Calculations on a (0001)-oriented 2H-Au surface (17.0 Å thin film) with PBE (remark: doubtful: the k-mesh, or the interpolation on it, may be too coarse) yield a workfunction of 5.25 eV. Measurements on Au (Fm-3m) find a work function of 5.3 eV (approximate).
With PBE, we obtain for a (100)-oriented Ge2IrNi3Si2 surface in I4mm (4.6 Å thin film) an average nearest-neighbor distance of 2.367 angstrom, a geometric slab thickness excluding atomic radii of 2.495 angstrom and a smallest interatomic separation of 2.318 angstrom.
Calculations on a (11-20)-oriented Mg2N2Sr surface in P-3m1 (5.5 Å thin film) with PET-OMAD-S (machine-learned potential) yield an E_surf of 1.47 J/m².
Calculations on a freestanding sheet of Bi3SbSe3Te3 in Pm (1 layer thick) with PET-MAD-S 1.6+D3(BJ) (machine-learned potential) yield a formation energy from the elements of -0.24 eV atom⁻¹.
Calculations on a (110) film of Ca2SrPBi (about 9 Å thick (on the ordered crystal's own axes), with As for the outermost Bi) with PBE yield an ionization potential of 3.41 eV.
Calculations on a (110)-oriented Hf2NiRu surface in P4/mmm (8.9 Å thin film) with PBEsol yield an average nearest-neighbor distance of 2.599 angstrom, a geometric slab thickness excluding atomic radii of 6.883 angstrom and a smallest interatomic separation of 2.550 angstrom.
Calculations on a (110)-oriented O2Si surface in I-4 (18.8 Å thin film) with PBE yield an ionization potential of 8.08 eV. Measurements on O2Si (amorphous) find an ionisation energy of 9.4 eV.
Calculations on substitutional bromine (BrTe) in Te in P3121 (on 1 of 27 sublattice sites) with PBE (remark: doubtful: the k-mesh, or the interpolation on it, may be too coarse) yield a calculated HOMO-LUMO energy gap ΔEHL of 0.000 eV.
Calculations on VWCrN3 in P3m1 with PBEsol yield a near-Fermi-level density of states (DOS, window half-width ≈ 0.4 eV) of 0.608 states/eV per atom.
With HSE06, we obtain for a (001)-oriented Si-I surface (H-capped slab of thickness 13.6 Å) a calculated energy band gap of 1.67 eV. Measurements on bulk Si (diamond cubic, Fd-3m) find a band gap of 1.1 eV.
Calculations on a (0001)-oriented corundum O3V2 surface in R-3c (9.5 Å thin film) with PBEsol yield an average nearest-neighbor distance of 1.876 angstrom, a geometric slab thickness excluding atomic radii of 8.315 angstrom and a smallest interatomic separation of 1.770 angstrom.
With PBEsol, we obtain for O3Rb2Sn2 in R-3m a cell volume per atom of 22.9 Å^3/atom. In the lab, it shows a volume of 23.07 Å³/atom (diffraction).
Calculations on a sheet of In4AlGa3Se4Te4 with WC (remark: doubtful: it includes the strain energy of another functional's geometry) yield an alloy formation energy referenced to the corresponding InGaSeTe and InAlSeTe sheets of -1.750 meV per atom.
Calculations on the (11-20) surface of NaBiS2 in R-3m (8.0 Å film) with WC yield an ionization potential of 4.77 eV.
Calculations on spinel Cr4CuFeS8 with PBEsol (remark: not the ground state) yield a length of lattice vector a of 9.715 angstrom. As measured, it has a = 9.901 Å (spinel, powder, ordered tetrahedral cations).
With rev-vdW-DF2, we obtain for phosphorus on the selenium site (PSe) (next to 3 Ti) in MoS2Se2Ti in P3m1 (on 1 of 8 sublattice sites) a substitutional energy of 1.70 eV.
With PBEsol, we obtain for a neutral hydrogen interstitial defect (H_i) in Al2AsP in P3m1 (48-atom host supercell) (remark: doubtful) a total spin moment per cell of 0.111 Bohr magnetons and a largest local spin magnetic moment μ_spin of 0.010 Bohr magnetons.
With HSE06@PBE, we obtain for tetragonal F2Mg ((001) biaxial strain, ε∥ = -2.4%) a calculated width of the largest electronic gap close to EF of 9.503 eV and a calculated HOMO-LUMO energy gap ΔEHL of 9.503 eV. Experimentally, unstrained F2Mg (P42/mnm) has a band gap of 12.0 eV.
Calculations on a neutral vacant oxygen site (VO) (site 2 of 4) in HfO4Zr in Pc (24-atom host supercell) with HSEsol yield a calculated width of the largest electronic gap close to EF of 3.378 eV and a calculated HOMO-LUMO energy gap ΔEHL of 1.759 eV.
Calculations on GaAl5N6 in R3 with PBEsol yield a calculated width of the largest electronic gap close to EF of 3.689 eV and a calculated HOMO-LUMO energy gap ΔEHL of 3.689 eV.
With r2SCAN, we obtain for a (11-20)-oriented NiAs-type CuSn surface in P63/mmc (8.2 Å thin film) a workfunction of 4.60 eV.
With MACE-MPA-0 (machine-learned potential), we obtain for a (010)-oriented Cu2GeSe3 surface in Cc (5.9 Å thin film) an E_surf of 0.31 J/m².
With MEAM (force field), we obtain for a (001)-oriented CoCu2 surface in I4/mmm (16.8 Å thin film) an E_surf of 1.39 J/m².
With PET-OMAD-S+D3(BJ) (machine-learned potential), we obtain for Cl2INa3 in P-3m1 a formation energy from the elements of -1.79 eV atom⁻¹.
With PET-MAD-S 1.6+D3(BJ) (machine-learned potential), we obtain for a freestanding sheet of Sb2Se2Te in R3m (3-layer stack) an energy of cleavage of 0.38 J/m².
With PBEsol, we obtain for the (100) surface of LaCoSi in P4/nmm (10.0 Å film) an average nearest-neighbor distance of 2.450 angstrom, a geometric slab thickness excluding atomic radii of 8.376 angstrom and a smallest interatomic separation of 2.232 angstrom.
With PBEsol, we obtain for a neutral vacant platinum site (VPt) in Fe2NiPt in Cmmm (32-atom cell, chemical potentials of the pure elements) an energy of formation of 2.68 eV.
Calculations on a neutral oxygen self-interstitial (O_i) in IrO4Sn in I41md (24-atom host supercell) with PBEsol yield a largest host-atom relaxation distance of 0.661 angstrom.
With PBE, we obtain for Ge2PdPt in Pmn21 a near-Fermi-level density of states (DOS, window half-width ≈ 0.4 eV) of 0.299 states/eV per atom.
With PBEsol, we obtain for a neutral molybdenum antisite on the beryllium site (MoBe) (site 1 of 2) in C14 Be2Mo in P63/mmc (36-atom host supercell) a largest host-atom relaxation distance of 0.126 angstrom.
With PBE+D3(BJ), we obtain for nitrogen on the sulfur site (NS) (site 2 of 3) in S3Se5W4 in P3m1 (on 1 of 9 sublattice sites) a length of lattice vector a of 3.225 angstrom, a c of 24.94 angstrom, an average of the 3 shortest interatomic distances from the doping site of 2.019 angstrom and a per-atom volume change ΔV/V0 of -0.887 %.
With LDA, we obtain for a sheet of gamma-InSe in R3m (1 layer) an energy of cleavage of 0.17 J/m².